First-principles data

We ran DFT (LDA) on Cd2 S1 Te1 (#115) (+1.5% biaxial strain in the (110) plane) and found that its volume is 27.9 Å^3/atom.
When Al1 Ga6 In1 Sb8 (#216) (+1% biaxial strain in the (110) plane) is calculated with DFT-PBE, the volume is 31.3 Å^3/atom.
Measurements on NiSi2 (Fm-3m) find a volume of 13.17 Å³/atom (diffraction). When fluorite-type NiSi2 is calculated with RPBE, the volume is 13.8 Å^3/atom.
We ran PW91 on Nb1 O10 Ta1 V2 (#38) (+2% biaxial strain in the (001) plane) and found that its volume is 16.3 Å^3/atom.
We ran DFT-PBEsol on Bi1 F12 Li2 P1 (#2) and found that its volume is 12.1 Å^3/atom.
When O8 Ti3 V1 (#115) (-0.8% uniaxial strain along [001]) is calculated with DFT-PBE, the volume is 11.5 Å^3/atom.
When Co1 O4 V1 (#65) (+1% biaxial strain in the (100) plane) is calculated with MACE-MPA-0 (machine-learned potential), the volume is 10.5 Å^3/atom.
When B1 Cl2 O3 Rb1 Zn2 (#155) is calculated with SevenNet-0 (machine-learned potential), the volume is 22.5 Å^3/atom.